Calculated properties

Q: What does r2SCAN+D3 give for rock-salt FRb (Fm-3m, #225)?
A: The calculated band gap is 6.44 eV.
As measured, FRb (Fm-3m) has a band gap of 10.3 eV.

Q: What does revTPSS give for bismite (Bi2O3)?
A: The longitudinal speed of sound is 3.33 km/s, the transverse speed of sound is 1.81 km/s and the Debye temperature is 233 K.
In the lab, it shows a Debye temperature of 316 K (α).

Q: What does vdW-DF2 give for rock-salt CHf (Fm-3m, #225)?
A: The lattice constant a is 4.732 Å.
Experiment gives it a = 4.64 Å.

Q: What does TASK give for SrAl2O4 (P21) (on the r2SCAN structure)?
A: The calculated band gap is 6.88 eV.
When it is measured, the optical gap is 6.5 eV (onset of fundamental absorption in VUV spectra).